r²SCAN predicts that CePd₂GaSi (P4/nmm) has a volume per atom of 18.4 Å3/atom.
As measured, KPF6 (Pa-3) has a volume of 14.32 Å³/atom (diffraction). r²SCAN gives KPF₆ (Fm3̄m) a volume per atom of 19.2 Å3/atom.
r2SCAN+rVV10 gives Cu₂CdSnTeSe₃ (Cm) a volume per atom of 25.5 Å3/atom.
r2SCAN+rVV10 predicts that Na₆BaI₈ (Fm3̄m) has a volume per atom of 36.1 Å3/atom.
r²SCAN gives RbIn₄ (I4/mmm) a volume per atom of 31.0 Å3/atom.
r²SCAN predicts that ThZr2Co9 (R-3m) has a volume per atom of 14.0 Å3/atom.
r²SCAN gives LaAl₄ (I4/mmm) a volume per atom of 21.2 Å3/atom.
r2SCAN+U gives CuNi₉O₁₀ (P1̄) a volume per atom of 9.2 Å3/atom.